Task: estimate the PBE result for MoReS6 (space group P4/m) (at 4 GPa).
Answer: V/N 20.1 A^3/atom

Measurements on SiC (P3m1) find a volume of 10.34 Å³/atom (diffraction).
Q: What does PBE give for 19H-SiC (space group P3m1)?
A: The V/N is 10.5 A^3/atom.